Simulation summary

At the GFN1-xTB (tight binding) level, HgPb4Se4Te in I4mm shows a mean atomic volume of 26 Å³/atom. At the DFT-PBEsol level, Ti3Te4 in R-3 (+2% biaxial strain in the (0001) plane) shows a calculated VBM–CBM gap of 0.0 eV. According to DFT-PBEsol, tetragonal ordered ScAs0.5Sb0.5 in P4/mmm has a mean density of states in a window of roughly ±0.2 eV centred on EF of 0.149 states/eV per atom, a polycrystalline shear modulus in the Voigt-Reuss-Hill approximation of 45.82 GPa, a VRH Young's modulus of 115.5 GPa, a relative energy E_rel (reference: P63/mmc structure) of 57.51 meV/atom, a ν (Hill average) of 0.260 and a polycrystalline longitudinal sound velocity of 5.142 km/s. At the SOGGA level, Ca3Hg2As4 in C2/m shows a mean density of states in a window of roughly ±0.2 eV centred on EF of 0.137 states/eV per atom. According to DFT (r2SCAN), VNiGe in P4/nmm has a formation energy from the elements of -0.3 eV per atom. According to rev-vdW-DF2, trigonal HfZr2S6 in P-31m (in the unit cell of HfTi2S6) has a polycrystalline shear modulus in the Voigt-Reuss-Hill approximation of 38.62 GPa, a VRH Young's modulus of 96.52 GPa, an elastic stiffness c11 of 182.0 GPa, an elastic stiffness c12 of 47.94 GPa and an elastic stiffness c13 of 21.28 GPa. According to rVV10, triclinic C10H12N2O8S2 in P-1 has a calculated VBM–CBM gap of 3.3 eV. As measured, BeTe (zinc blende, F-43m) at ambient pressure has a band gap of 2.8 eV (300 K, indirect, optical reflection). According to hybrid DFT (HSE06), B8 BeTe (under 10 GPa) has a calculated VBM–CBM gap of 0.0 eV. At the DFT (r2SCAN) level, TiPtNi2Si4 in Pm shows a shortest Si–neighbor distance in the first coordination shell of 2.283 angstrom and a longest Si–X distance (X = first-shell neighbor) of 2.647 angstrom. According to HSE03, tetragonal BePbN2 in I-42d (in the unit cell of BeGeN2) has a calculated VBM–CBM gap of 1.4 eV. At the HSE06+BSE level, LaYO3 in P-6m2 (-1.6% biaxial strain in the (0001) plane) shows an index of refraction at 589 nm (excitons included) of 1.938. According to hybrid DFT (HSE06), orthorhombic LaRuIrAsP in Imm2 has a calculated VBM–CBM gap of 0.0 eV. According to SevenNet-0 (machine-learned potential), hexagonal Ni7Sn in P-6m2 (ε_biax = -3.6% in the (0001) plane, all other strains zero) has a ΔE vs. the undeformed cell of 46.82 meV/atom and an average in-plane stress (σxx + σyy)/2 (tensile > 0) of -19.51 GPa. At the PBEsol+U level, cubic NaYCo4O8 in F-43m shows a calculated min. direct gap of 1.916 eV. Experimentally, SbSeBr (Pnma) has a band gap of 1.92 eV (single crystal, photoconductivity spectrum). According to GW (G0W0@LDA), hexagonal SbSeBr in P6_3mc has a calculated VBM–CBM gap of 1.3 eV. At the DFT-PBEsol level, triclinic Sc2W2BC2 in P1 (under biaxial strain of +0.8% in the (001) plane) shows a mean atomic volume of 13 Å³/atom. According to DFT (r2SCAN), monoclinic Ag4Au4Al in Cm has a mean density of states in a window of roughly ±0.2 eV centred on EF of 0.276 states/eV per atom. When unstrained InGaO3 (β-Ga2O3 type, C2/m) is measured, the band gap is 3.3 eV (approximate). At the hybrid DFT (HSE06) level, InGaO3 in P61 (-1% uniaxial strain along [0001]) shows a calculated VBM–CBM gap of 3.7 eV. According to DFT-PBEsol, orthorhombic TiAl2 in Cmcm (in the unit cell of TiSi2) has a mean density of states in a window of roughly ±0.2 eV centred on EF of 0.533 states/eV per atom. According to AM05, MgGa2Te4 in I422 (at 6 GPa) has a calculated VBM–CBM gap of 0.0 eV. As measured, C13H6S12 (P-1) at ambient pressure has a volume of 15.35 Å³/atom (150 K, diffraction). According to PET-MAD-S 1.6+D3(BJ) (machine-learned potential), triclinic C13H6S12 in P-1 (under 0.5 GPa) has a mean atomic volume of 14 Å³/atom. In the lab, TaNO (C2/m) shows a band gap of 2.03 eV (powder, optical). According to hybrid DFT (HSE06), monoclinic TaNO in C2/m has a calculated VBM–CBM gap of 3.3 eV. According to SevenNet-l3i5 (machine-learned potential), FeNi4Zn3 in P4/mmm (+1% biaxial strain in the (001) plane) has a mean atomic volume of 12 Å³/atom. According to SG4, monoclinic Rb2AsGeH in P2_1/m has a polycrystalline shear modulus in the Voigt-Reuss-Hill approximation of 8.83 GPa, a VRH Young's modulus of 23.18 GPa, a ν (Hill average) of 0.312, a polycrystalline longitudinal sound velocity of 2.913 km/s and a vt (polycrystal) of 1.522 km/s. According to DFT-PBEsol, Nb3Cr2Mo3 in Immm has a lowest optical-branch frequency at the BZ center (negative for an imaginary mode) of 110.5 1/cm. At the DFT (LDA) level, Tl3TeO3F3 in R3 shows a mean atomic volume of 17 Å³/atom. At the DFT (r2SCAN) level, URhGa5 in P4/mmm (+2.4% uniaxial strain along [100]) (remark: without LO-TO splitting) shows a highest Γ-point phonon frequency of 255 1/cm. According to HSEsol, FeCo10Ni in Pmm2 (at 20 GPa) has a net magnetization of 1.8 Bohr magnetons per atom. At the r2SCAN+rVV10 level, monoclinic PbGe4O9 in C2 shows a formation energy from the elements of -1.8 eV per atom. At the PET-OMat-S (machine-learned potential) level, YPt2B2C in I4/mmm (+2% uniaxial strain along [001]) shows a mean atomic volume of 13 Å³/atom. According to DFT-PBEsol, tetragonal W3FeCo4 in I4/mmm has a mean atomic volume of 12 Å³/atom. At the DFT (r2SCAN) level, monoclinic Li3NiH6 in C2/m shows a mean density of states in a window of roughly ±0.2 eV centred on EF of 0.170 states/eV per atom.